Simulation summary

According to r2SCAN+rVV10, r-boron nitride (at 3 GPa) has a volume of 8.2 Å³ per atom. Experimentally, BN (F-43m) at ambient pressure has a volume of 5.91 Å³/atom (diffraction).